Calculated properties

MgScCuZn (space group P4̄3m) by PBEsol → volume 16.7 Å3/atom
CoCuP (space group F4̄3m) by HSE06 (remark: doubtful: a missing or small moment may come from starting with too little spin, or none) → electronic density of states near the Fermi level (within about 0.2 eV) 0.528 states/eV per atom, average electron speed at the Fermi level 6.976 10⁵ m/s
Mg₅BeNiS₈ (space group Immm) by r²SCAN → volume 17.4 Å3/atom
YPt₂Al (space group P6₃/mmc) by HSE06 → volume 18.6 Å3/atom
Ti5ZnGe2 (space group I4/mmm) by SevenNet-0 (machine-learned potential) → isotropic shear modulus μ (Hill approximation) 16.35 GPa, VRH Young's modulus 47.00 GPa, stiffness matrix element C11 139.4 GPa, stiffness matrix element C12 113.6 GPa, stiffness matrix element C13 117.3 GPa, stiffness matrix element C33 155.2 GPa
spinel CdGa2O4 (space group Fd-3m), at 4 GPa by MN12-SX → average electron effective mass 0.27 m_0
LaPtGe₂ (space group Cmcm) by r²SCAN → electronic density of states near the Fermi level (within about 0.2 eV) 0.331 states/eV per atom
wolframite-type MgWO4 (space group P2/c), -1% uniaxial strain along [010] by SCAN → average electron effective mass 2.42 m_0
CoAg2Cu2 (space group I4/mmm), +1% biaxial strain in the (001) plane by PBEsol → magnetic moment 0.29 μB/atom
Ga₄NP₂As (space group Cm), +3% strain along [001], no Poisson relaxation by GFN1-xTB (tight binding) → E_strained − E_unstrained 6.835 meV/atom, longitudinal stress in uniaxial tension (+) or compression (−) 3.505 GPa
Pd2Ge (space group P4/nmm), -2.4% biaxial strain in the (001) plane by PBEsol → computed band gap 0.00 eV
Al₄InP₂Sb₃ (space group Imm2), uniaxial strain ε = +0.75% along [001] by vdW-DF2 (remark: doubtful: the gap is so narrow that the bands may be inverted) → average electron effective mass 0.05 m_0
MgSc2Se4 (space group I-4) by PET-OMat-S+D3(BJ) (machine-learned potential) → K0 27 GPa
CO2 (space group Pa-3) by LDA (remark: doubtful: it includes the strain energy of another functional's geometry) → ΔHf -1.42 eV/atom
Ta2MoCo8Ni (space group P3m1) by r²SCAN → unit-cell parameter a 4.674 Å, c-axis length 7.793 Å, density ρ 11.13 g/cm3, mean nearest-neighbour (NN) spacing 2.445 Å
C₂H₆Br₂SSe (space group P2₁/c) by rVV10 (remark: without LO-TO splitting) → ω_max(Γ) 3087 cm-1
WRu (space group Imma) by BEEF-vdW (remark: doubtful: it includes the strain energy of another functional's geometry) → ΔHf 0.23 eV/atom
NbMo₂O₈ (space group P3̄m1), fixed CrMo₂O₈ cell by SCAN → computed band gap 0.00 eV
C6H6S6 (space group P21/c), at 3 GPa by r²SCAN → average electron effective mass 1.35 m_0
WS₂, 2D form, +0.5% in-plane biaxial strain by HSE06 → computed lowest direct band-gap energy E_dir 2.175 eV
NiAgCu₆ (space group P2/m), at p = 5 GPa by HSE06 → electronic density of states near the Fermi level (within about 0.2 eV) 0.233 states/eV per atom
Na₂UF₆ (space group P321) by r²SCAN → volume 12.6 Å3/atom; vs measured: Na2UF6 (P3): volume = 13.01 Å³/atom (diffraction)
A15 Nb₃Si (space group Pm3̄n), uniaxial strain ε = +1.6% along [001] by r²SCAN (remark: doubtful) → E_strained − E_unstrained 1.422 meV/atom
CaNbS₃ (space group Pm3̄m), fixed SrNbS₃ cell by PBEsol → electronic density of states near the Fermi level (within about 0.2 eV) 0.285 states/eV per atom